Calculated properties

Within r²SCAN, Ag2ClF (P4/mmm, #123) is found to have a volumetric mass density of 6.206 g/cm^3, a ⟨dNN⟩ of 2.544 angstrom, a cell length a of 3.769 angstrom, a lattice constant c of 5.089 angstrom and a ⟨dNN⟩ (Ag site, 6-fold coordination) of 2.625 angstrom. Within GGA-PBE, CoB (Cmcm, #63) is found to have a volumetric mass density of 7.419 g/cm^3, a ⟨dNN⟩ of 1.959 angstrom, a cell length a of 2.861 angstrom, a unit-cell edge length b of 7.191 angstrom, a lattice constant c of 3.036 angstrom and a ⟨dNN⟩ (Co site, 7-fold coordination) of 2.115 angstrom. Experimentally, CoB (Pnma) has a density of 7.32 g/cm³ (theoretical density). Within r²SCAN, HfZrWC (P-6m2, #187) is found to have a volumetric mass density of 11.81 g/cm^3, a ⟨dNN⟩ of 2.412 angstrom, a cell length a of 3.125 angstrom, a lattice constant c of 15.48 angstrom and a ⟨dNN⟩ (Zr site, 12-fold coordination) of 3.153 angstrom. Within GGA-PBEsol, Na2SiO3 (Cmc21, #36) is found to have a volumetric mass density of 2.616 g/cm^3, a ⟨dNN⟩ of 1.851 angstrom, a cell length a of 10.55 angstrom, a unit-cell edge length b of 6.097 angstrom, a lattice constant c of 4.819 angstrom and a ⟨dNN⟩ (Na site, 4-fold coordination) of 2.340 angstrom. Measurements on it find a density of 2.614 g/cm³ and a = 10.43, b = 6.02, c = 4.81 Å (diffraction, on the paper's own axes). Within GGA-PBE, Ga2S3 (R-3c) is found to have a volumetric mass density of 4.153 g/cm^3, a ⟨dNN⟩ of 2.429 angstrom, a cell length a of 6.225 angstrom, a lattice constant c of 16.85 angstrom and a ⟨dNN⟩ (Ga site, 6-fold coordination) of 2.494 angstrom. Experiment gives Ga2S3 (Cc) a density of 3.75 g/cm³. GdAlO3 (P3m1, #156) was studied in LDA, where its volumetric mass density equals 6.611 g/cm^3, its ⟨dNN⟩ equals 1.979 angstrom, its cell length a equals 3.346 angstrom, its lattice constant c equals 6.017 angstrom and its ⟨dNN⟩ (Al site, 4-fold coordination) equals 1.897 angstrom. In experiments on GdAlO3 (perovskite, Pnma), the density is 7.44 g/cm³ (from unit-cell volume). CaScSi (P4/nmm, #129) was studied in GGA-PBEsol, where its volumetric mass density equals 2.603 g/cm^3, its ⟨dNN⟩ equals 2.868 angstrom, its cell length a equals 4.442 angstrom, its lattice constant c equals 7.313 angstrom and its ⟨dNN⟩ (Sc site, 4-fold coordination) equals 2.762 angstrom. Within GGA-PBEsol, ZrV3Si8 (Cm) is found to have a volumetric mass density of 4.766 g/cm^3, a ⟨dNN⟩ of 2.473 angstrom, a cell length a of 6.876 angstrom, a unit-cell edge length b of 7.248 angstrom, a lattice constant c of 6.780 angstrom and a lattice angle β of the conventional cell of 104.8 °.